Computed values

With hybrid DFT (HSE06), we obtain for LaIn2O4I [P4/mmm] a mean atomic volume of 18.4 Å³ per atom.
When LiO2Cl (P42/ncm) is measured, the volume is 14.35 Å³/atom (293 K, diffraction). With DFT (r2SCAN), we obtain for LiO2Cl [Cmcm] a mean atomic volume of 14.1 Å³ per atom.